DFT results

CsScC2S6 (R-3), on the lattice of CsAlC2S6 by DFT-HSE06 → calculated E_g^dir 2.165 eV
BaSr3SbBr5 (Imm2) by DFT (LDA) → calculated E_g^dir 1.197 eV
LaZrSbO6 (P312) by r²SCAN+D3(BJ)-ATM → calculated E_g^dir 3.987 eV
AgRhSe2 (R-3m) by MS0 (remark: doubtful: the gap is so narrow that the bands may be crossed or inverted) → calculated E_g^dir 0.694 eV
MgCd3S4 (R3m) by DD-RSH-CAM → calculated E_g^dir 3.231 eV
Ag3BiS2Te2 (C2) by HISS (remark: doubtful) → calculated E_g^dir 0.413 eV
MgCu2S2 (R-3m), on the lattice of MgCu2Se2 by DFT-HSE06 → calculated E_g^dir 1.426 eV
LaYCN2O2 (P3m1), at 15 GPa by DFT-HSE06 → calculated E_g^dir 5.343 eV
Sc2GeSb2Te7 (P-3m1), +2% biaxial strain in the (0001) plane, other dimensions held by r²SCAN+rVV10 → calculated E_g^dir 0.651 eV
Ca2PtH4 (I4/mmm) by LAK → calculated E_g^dir 0.949 eV
YTlGeI6 (P312) by DFT-r2SCAN → calculated E_g^dir 3.115 eV
MgZnCd2Te4 (Cm), -3% biaxial strain in the (010) plane by DFT-HSE06 → calculated E_g^dir 1.902 eV
cubic calcium zirconium hexafluoride, +0.8% biaxial strain in the (001) plane by DD-RSH-CAM → calculated E_g^dir 14.37 eV
KCuO (I4/mmm), -1.5% biaxial strain in the (001) plane by r²SCAN+D3(BJ) → calculated E_g^dir 1.814 eV
BaSnN2 (P4/nmm) by DFT-HSE06 → calculated E_g^dir 1.120 eV
NaMgZnBO3Br2 (R3) by LDA+U → calculated E_g^dir 3.992 eV
TeSe2 (R-3m), +0.5% uniaxial strain along [1-100] by HSE06+D3 → calculated E_g^dir 0.614 eV, strain energy per atom 0.266 meV per atom, stress along the uniaxial loading direction (positive for tension) 0.374 GPa
Sr2AsCl (R-3m) by DFT-HSE06 → calculated E_g^dir 2.065 eV
Rb2Cu2TeSe (Amm2) by DFT-r2SCAN → calculated E_g^dir 1.719 eV
Cd4Hg2S3TeSe2 (Cm), -2.4% biaxial strain in the (001) plane by evGW0@r²SCAN → calculated E_g^dir 0.677 eV
C6Br4O6Ru2 (C2/m), at 0.5 GPa by DSH → calculated E_g^dir 5.217 eV
Sr2NH (strontium nitride hydride) (P-3m1), on the lattice of Ba2NH by GLLB-SC → calculated E_g^dir 4.021 eV
Ag2Se (silver(I) selenide) (Cmcm) by GW (G0W0@r²SCAN) → calculated E_g^dir 1.217 eV; vs observed: Ag2Se (P212121): band gap 0.07 eV (approximate)
Ga4P2AsSb (P-4m2) by MGGAC → calculated E_g^dir 1.467 eV
h-boron nitride, +2.4% uniaxial strain along [1-100] by rev-vdW-DF2 → calculated E_g^dir 4.460 eV; vs observed: BN (hexagonal (layered), P63/mmc): smallest direct gap 6.42 eV (film, 300 K, photocurrent excitation spectroscopy)
CaZn3O4 (R3m) by HSEsol → calculated E_g^dir 2.569 eV
LiTl2AlF6 (Fm-3m) by DFT-HSE06 → calculated E_g^dir 5.596 eV
FrRbAg2Te2 (P-3m1), at 1.5 GPa by HISS → calculated E_g^dir 1.686 eV
Sr2PbO4-type cadmium orthostannate, +2.25% uniaxial strain along [001] by evGW@r²SCAN → calculated E_g^dir 1.988 eV
MgZn5Se4Te2 (P3m1) by SCAN0 → calculated E_g^dir 2.508 eV
Cs4Cu4Te3Se (Cm), -4.5% uniaxial strain along [100] by DD-r²SCANH → calculated E_g^dir 3.334 eV
K2PbSTe (P2_1/m), +1.2% shear strain between [100] and [010] by DFT-PBEsol → calculated E_g^dir 1.408 eV